Simulation summary

zinc-blende aluminum antimonide was studied in r2SCAN+rVV10, where its Poisson's ratio (Hill average) equals 0.265, its Vickers hardness (empirical estimate) equals 4.833 GPa, its longitudinal speed of sound in a polycrystal equals 4.873 km/s, its transverse speed of sound in a polycrystal equals 2.757 km/s and its elastic Debye temperature equals 296.0 K. Experimentally, it has a Poisson's ratio of 0.33 (zincblende), a Knoop hardness of 4 GPa, a longitudinal speed of sound of 4.91 km/s, a transverse speed of sound of 2.84 km/s and a Debye temperature of 292 K (zincblende, 300 K). ordered Rb0.5K0.5CdF3 (Fm-3m, No. 225) was studied in GGA-PBE, where its Poisson's ratio (Hill average) equals 0.325, its longitudinal speed of sound in a polycrystal equals 4.431 km/s, its transverse speed of sound in a polycrystal equals 2.255 km/s and its elastic Debye temperature equals 287.0 K. Within GGA-PBE, TaNbSi (P3m1, No. 156) is found to have a Poisson's ratio (Hill average) of 0.389, a longitudinal speed of sound in a polycrystal of 4.745 km/s, a transverse speed of sound in a polycrystal of 2.022 km/s and an elastic Debye temperature of 260.9 K. PbTiO3 (Pm-3m) (on the lattice of PbHfO3) was studied in LDA, where its Poisson's ratio (Hill average) equals 0.235, its longitudinal speed of sound in a polycrystal equals 4.959 km/s, its transverse speed of sound in a polycrystal equals 2.919 km/s and its elastic Debye temperature equals 403.4 K. Measurements on unstrained PbTiO3 (phase not stated) find a Poisson's ratio of 0.2 (approximate, ceramic with PbTiO3 main phase). Measurements on unstrained PbTiO3 (P4mm) find a Debye temperature of 337 K (polycrystal, calorimetric, specific heat). HLuO2 (Pa-3, No. 205) (using the HInO2 cell parameters) was studied in GGA-PBEsol, where its Poisson's ratio (Hill average) equals 0.334, its longitudinal speed of sound in a polycrystal equals 5.845 km/s, its transverse speed of sound in a polycrystal equals 2.918 km/s and its elastic Debye temperature equals 461.5 K. Within GGA-PBEsol, cubic tungsten trioxide is found to have a Poisson's ratio (Hill average) of 0.275, a longitudinal speed of sound in a polycrystal of 7.773 km/s, a transverse speed of sound in a polycrystal of 4.329 km/s and an elastic Debye temperature of 598.4 K. In experiments on WO3 (phase not stated), the Debye temperature is 380 K (1 to 55 K, calorimetric, heat capacity). Within GGA-PBEsol, B2 AgLi is found to have a Poisson's ratio (Hill average) of 0.344. strontium sulfide (SrS) (Fm-3m, No. 225) (using the SrSe cell parameters) was studied in GGA-PBEsol, where its Poisson's ratio (Hill average) equals 0.172, its longitudinal speed of sound in a polycrystal equals 4.503 km/s, its transverse speed of sound in a polycrystal equals 2.833 km/s and its elastic Debye temperature equals 300.0 K. Within GGA-PBEsol, Ba2TiPbO6 (Fm-3m, No. 225) is found to have a Poisson's ratio (Hill average) of 0.254, a longitudinal speed of sound in a polycrystal of 5.956 km/s, a transverse speed of sound in a polycrystal of 3.420 km/s and an elastic Debye temperature of 468.4 K. silver (Ag) (Fm-3m, No. 225) was studied in GGA-PBEsol, where its Poisson's ratio (Hill average) equals 0.363, its longitudinal speed of sound in a polycrystal equals 3.948 km/s, its transverse speed of sound in a polycrystal equals 1.828 km/s and its elastic Debye temperature equals 240.1 K. Measurements on Ag (Fm-3m) find a Poisson's ratio of 0.37 (fcc, annealed), a longitudinal speed of sound of 3650 m/s (298 K), a transverse speed of sound of 1600 m/s, or 1.6 km/s and a Debye temperature of 216 K (from elastic constants, from measured elastic constants). Within r²SCAN, ScN (Fm-3m) is found to have a Poisson's ratio (Hill average) of 0.188, a longitudinal speed of sound in a polycrystal of 10.14 km/s, a transverse speed of sound in a polycrystal of 6.285 km/s and an elastic Debye temperature of 915.3 K. In experiments on it, the Debye temperature is 721 K. half-Heusler MgCuBi was studied in r2SCAN+D3(BJ), where its Poisson's ratio (Hill average) equals 0.274, its longitudinal speed of sound in a polycrystal equals 3.860 km/s, its transverse speed of sound in a polycrystal equals 2.152 km/s and its elastic Debye temperature equals 258.9 K. diamond (carbon) was studied in LDA, where its Poisson's ratio (Hill average) equals 0.082, its Vickers hardness (empirical estimate) equals 81.45 GPa, its longitudinal speed of sound in a polycrystal equals 18.14 km/s, its transverse speed of sound in a polycrystal equals 12.24 km/s and its elastic Debye temperature equals 2248 K. Experimentally, it has a Poisson's ratio of 0.07 (diamond, CVD), a microindentation hardness of 8000 kgf/mm² (diamond, 50 g load), a longitudinal speed of sound of 18.1 km/s (diamond, 298 K), a transverse speed of sound of 12.8 km/s (diamond) and a Debye temperature of 1860 K (diamond, approximate value). MgCu2-type LuAl2 was studied in GGA-PBEsol, where its Poisson's ratio (Hill average) equals 0.199, its longitudinal speed of sound in a polycrystal equals 5.157 km/s, its transverse speed of sound in a polycrystal equals 3.160 km/s and its elastic Debye temperature equals 390.3 K. Experiment gives it a Debye temperature of 269 K (MgCu2 type, from Bloch-Grüneisen fit to resistivity, Bloch-Grüneisen resistivity fit). diamond cubic Si (Fd-3m) was studied in rVV10, where its Poisson's ratio (Hill average) equals 0.209, its Vickers hardness (empirical estimate) equals 9.464 GPa, its longitudinal speed of sound in a polycrystal equals 8.685 km/s, its transverse speed of sound in a polycrystal equals 5.265 km/s and its elastic Debye temperature equals 631.6 K. In experiments on it, the Poisson's ratio is 0.23 (substrate), the microindentation hardness is 11.27 GPa, the longitudinal speed of sound is 8.43 km/s (approximate, anisotropic), the transverse speed of sound is 5.344 km/s (cubic, 0 K) and the Debye temperature is 640 K. Within LDA, cubic lithium bismuthide is found to have a Poisson's ratio (Hill average) of 0.197. Within GGA-PBE, PtCu3 (Pm-3m, No. 221) (using the PtNi3 cell parameters) is found to have a Poisson's ratio (Hill average) of 0.359, a longitudinal speed of sound in a polycrystal of 4.945 km/s, a transverse speed of sound in a polycrystal of 2.316 km/s and an elastic Debye temperature of 337.1 K. Within GGA-PBEsol, cubic perovskite BaMoO3 (Pm-3m) is found to have a Poisson's ratio (Hill average) of 0.289, a longitudinal speed of sound in a polycrystal of 6.742 km/s, a transverse speed of sound in a polycrystal of 3.672 km/s and an elastic Debye temperature of 518.3 K. C15 CaPt2 (Fd-3m, No. 227) was studied in GGA-PBE, where its Poisson's ratio (Hill average) equals 0.308, its longitudinal speed of sound in a polycrystal equals 4.126 km/s, its transverse speed of sound in a polycrystal equals 2.172 km/s and its elastic Debye temperature equals 270.5 K. NaCl-type lithium hydride was studied in GGA-PBEsol, where its Poisson's ratio (Hill average) equals 0.069, its longitudinal speed of sound in a polycrystal equals 10.75 km/s, its transverse speed of sound in a polycrystal equals 7.314 km/s and its elastic Debye temperature equals 1193 K. In experiments on it, the Poisson's ratio is 0.106 (isotropic average of measured elastic constants), the longitudinal speed of sound is 10.67 km/s (polycrystal, 298 K, 6Li isotope, ultrasound), the transverse speed of sound is 6.83 km/s (polycrystal, 298 K, 7Li isotope, Voigt average of single-crystal constants, ultrasound) and the Debye temperature is 953 K (0 to 300 K, calorimetric, 7LiH, average over temperature range). cesium lead iodide (CsPbI3) (Pm-3m, No. 221) (using the CsPbBr3 cell parameters) was studied in GGA-PBE, where its Poisson's ratio (Hill average) equals 0.356. Within optB88-vdW, V6CuNi (Pm-3, No. 200) is found to have a Poisson's ratio (Hill average) of 0.305, a longitudinal speed of sound in a polycrystal of 6.740 km/s, a transverse speed of sound in a polycrystal of 3.568 km/s and an elastic Debye temperature of 506.9 K. Within LDA, L12 ScIr3 (Pm-3m) is found to have a Poisson's ratio (Hill average) of 0.303, a longitudinal speed of sound in a polycrystal of 5.124 km/s, a transverse speed of sound in a polycrystal of 2.724 km/s and an elastic Debye temperature of 372.1 K. Within LDA, zinc-blende cadmium telluride is found to have a Poisson's ratio (Hill average) of 0.351, a longitudinal speed of sound in a polycrystal of 3.317 km/s, a transverse speed of sound in a polycrystal of 1.591 km/s and an elastic Debye temperature of 166.2 K. Measurements on CdTe (F-43m) find a Poisson's ratio of 0.41 (zincblende), a longitudinal speed of sound of 3.35 km/s (zincblende), a transverse speed of sound of 1.7 km/s (zincblende, 300 K) and a Debye temperature of 162 K. Within r²SCAN, cesium iodide (CsI) (Pm-3m, No. 221) (using the TlI cell parameters) is found to have a Poisson's ratio (Hill average) of 0.297, a longitudinal speed of sound in a polycrystal of 3.303 km/s, a transverse speed of sound in a polycrystal of 1.776 km/s and an elastic Debye temperature of 175.2 K. In experiments on unstrained CsI (CsCl structure, Pm-3m), the longitudinal speed of sound is 2.212 km/s (polycrystal, derived from elastic constants and density, VRH average) and the transverse speed of sound is 1.267 km/s (polycrystal, derived from elastic constants and density, VRH average). In experiments on unstrained CsI (CsCl type, Pm-3m), the Debye temperature is 101 K (298 K, diffraction, X-ray Debye-Waller factors). In experiments on unstrained CsI (cubic, Pm-3m), the Poisson's ratio is 0.27 (293 K, polycrystal average from single-crystal data). Within GGA-PBEsol, Y3AlP4 (Pm-3m, No. 221) is found to have a Poisson's ratio (Hill average) of 0.249, a longitudinal speed of sound in a polycrystal of 6.192 km/s, a transverse speed of sound in a polycrystal of 3.580 km/s and an elastic Debye temperature of 428.8 K. cubic aluminum phosphide was studied in r²SCAN, where its Poisson's ratio (Hill average) equals 0.260, its Vickers hardness (empirical estimate) equals 7.870 GPa, its longitudinal speed of sound in a polycrystal equals 8.269 km/s, its transverse speed of sound in a polycrystal equals 4.711 km/s and its elastic Debye temperature equals 569.7 K. In experiments on AlP (F-43m), the Vickers hardness is 9.4 GPa (zincblende) and the Debye temperature is 687 K (300 K). NbFeSb (F-43m) was studied in BLYP, where its Poisson's ratio (Hill average) equals 0.299, its longitudinal speed of sound in a polycrystal equals 5.395 km/s, its transverse speed of sound in a polycrystal equals 2.889 km/s and its elastic Debye temperature equals 363.6 K. In the lab, NbFeSb (F-43m) shows a Debye temperature of 375 K (polycrystal, calorimetric, C/T vs T² fit below 11 K). titanium orthosilicate (TiSiO4) (F-43m, No. 216) (using the SnSiO4 cell parameters) was studied in GGA-PBEsol, where its Poisson's ratio (Hill average) equals 0.326, its longitudinal speed of sound in a polycrystal equals 8.436 km/s, its transverse speed of sound in a polycrystal equals 4.284 km/s and its elastic Debye temperature equals 507.0 K. Within rSCAN, zinc-blende gallium arsenide is found to have a Poisson's ratio (Hill average) of 0.252, a Vickers hardness (empirical estimate) of 6.655 GPa, a longitudinal speed of sound in a polycrystal of 5.018 km/s, a transverse speed of sound in a polycrystal of 2.888 km/s and an elastic Debye temperature of 337.1 K. Experiment gives it a Poisson's ratio of 0.244 (isotropic average of measured elastic constants), a Knoop hardness of 750 kgf/mm² (cubic, 298 K), a longitudinal speed of sound of 5.2 km/s (cubic), a transverse speed of sound of 3.35 km/s (300 K) and a Debye temperature of 344 K (zincblende, 300 K). Within LDA, potassium hexachlorotellurate (K2TeCl6) (Fm-3m, No. 225) (using the Tl2TeCl6 cell parameters) is found to have a Poisson's ratio (Hill average) of 0.317, a longitudinal speed of sound in a polycrystal of 3.640 km/s, a transverse speed of sound in a polycrystal of 1.885 km/s and an elastic Debye temperature of 213.6 K. LiBa2ReO6 (Fm-3m, No. 225) (using the LiSr2ReO6 cell parameters) was studied in GGA-PBEsol, where its Poisson's ratio (Hill average) equals 0.299, its longitudinal speed of sound in a polycrystal equals 5.537 km/s, its transverse speed of sound in a polycrystal equals 2.963 km/s and its elastic Debye temperature equals 431.5 K.